First-principles data

| Formula | Symmetry | System | Functional | Volume [Å³ per atom] | experimental value |
|---|---|---|---|---|---|
| BaSr | P-6m2 | - | LDA | 51.2 | - |
| NbSi$_{2}$C$_{3}$ | P3m1, trigonal | - | PET-OMat-S (machine-learned potential) | 11.8 | - |
| Hg$_{5}$BeSe$_{2}$Te$_{4}$ | P3m1, trigonal | - | r2SCAN+rVV10 | 30.7 | - |
| GeTiO$_{4}$ | Cc, monoclinic | (100) plane strained biaxially by -2% | r2SCAN+D3(BJ)-ATM+SOC | 18.3 | - |
| CaWO$_{4}$ | P2/c, monoclinic | (100) plane strained biaxially by +0.8% | PET-MAD-S 1.6 (machine-learned potential) | 12.7 | unstrained CaWO4 (I41/a): volume = 13.02 Å³/atom (298 K, diffraction) |
| Cd$_{2}$Zn$_{3}$S$_{4}$Se | Imm2, orthorhombic | - | r2SCAN+rVV10 | 22.1 | - |
| SrTa$_{2}$O$_{6}$ | P$\bar{3}$1m, trigonal | - | r²SCAN | 14.4 | SrTa2O6 (Pnma): volume = 13.12 Å³/atom (diffraction) |
| Ti$_{2}$VGe$_{6}$ | C222, orthorhombic | - | r2SCAN-L | 15.5 | - |
| W6PtGa | Pm-3 | - | r2SCAN+SOC | 15.5 | - |
| Cd$_{4}$TaNbN$_{6}$ | C2, monoclinic | - | r²SCAN | 14.7 | - |
| AgAlSe$_{2}$ | R$\bar{3}$m, rhombohedral | - | r2SCAN+D3(BJ) | 19.6 | AgAlSe2 (I-42d): volume = 23.83 Å³/atom (diffraction) |
| LaTiNi$_{2}$Ge$_{2}$ | P$\bar{3}$m1, trigonal | - | MS0 | 17.0 | - |
| HfZrS$_{2}$Te$_{2}$ | P$\bar{3}$m1, trigonal | (0001) plane strained biaxially by +1.5% | vdW-DF | 29.4 | - |
| A15 Nb3Sn | Pm-3n | - | HSE | 18.5 | volume = 18.33 Å³/atom (diffraction) |
| AgSnSb | F$\bar{4}$3m, cubic | ε_[001] = +0.75%, uniaxial | HISS+SOC | 26.2 | - |
| Hg$_{5}$S$_{3}$Te$_{2}$ | R3m, rhombohedral | - | PET-OMAD-S (machine-learned potential) | 28.8 | - |